{"formula": "AgZn2GaO4", "sg": "Fmm2", "xc": "r2SCAN meta-GGA", "volume per atom [A^3/atom]": 12.7}
{"formula": "In₂Ga₂Al₂AsSb₅", "sg": "P1", "xc": "HSE06 hybrid DFT", "volume per atom [A^3/atom]": 29.8}
{"formula": "magnesium yttrium arsenide (Mg₂YAs₂)", "sg": "P3̄m1", "xc": "r2SCAN meta-GGA", "volume per atom [A^3/atom]": 22.2}
{"formula": "Ag₂CdSiTe₄", "sg": "Fmm2", "xc": "r2SCAN meta-GGA", "volume per atom [A^3/atom]": 31.5}
{"formula": "Bi₃SbTe₂", "sg": "C2/c", "xc": "SevenNet-0 (machine-learned potential)", "remark": "doubtful: it relaxed to a cell whose proportions differ from the given one's by over 8%", "volume per atom [A^3/atom]": 34.0}
{"formula": "Ga6Se5S", "sg": "Cm", "xc": "r2SCAN+D3(BJ)", "volume per atom [A^3/atom]": 24.1}
{"formula": "intermetallic Ni₃AlAg₂Cu₉", "sg": "Cm", "xc": "DFT (PBEsol)", "volume per atom [A^3/atom]": 12.1}
{"formula": "CdSnP₂ chalcopyrite", "xc": "PET-MAD-S 1.6 (machine-learned potential)", "volume per atom [A^3/atom]": 25.5}
{"formula": "intermetallic Ba₄MgCd₃", "sg": "Im3̄m", "xc": "DFT (PBEsol)", "volume per atom [A^3/atom]": 36.4}
{"formula": "intermetallic CoPd₂", "sg": "I4/mmm", "xc": "MEAM (force field)", "volume per atom [A^3/atom]": 13.5}
{"formula": "strontium calcium hafnium oxide (Sr₃Ca₃HfO₈)", "sg": "C2/m", "xc": "DFT (PBEsol)", "volume per atom [A^3/atom]": 15.7}
{"formula": "CdAl₄P₄S", "sg": "Cm", "xc": "r2SCAN+D4", "volume per atom [A^3/atom]": 21.0}
{"formula": "intermetallic NbNiCuAl", "sg": "F4̄3m", "xc": "DFT (PBEsol)", "volume per atom [A^3/atom]": 13.4}
{"formula": "GdPdTl", "sg": "P-62m", "xc": "r2SCAN meta-GGA", "volume per atom [A^3/atom]": 22.6, "experimental value": "volume = 22.09 Å³/atom (diffraction)"}
{"formula": "intermetallic Y₂PdAuAl₄", "sg": "Pm", "xc": "DFT (PBEsol)", "volume per atom [A^3/atom]": 18.7}
{"formula": "In₄Se₃S", "sg": "P2/m", "xc": "rVV10", "volume per atom [A^3/atom]": 30.0}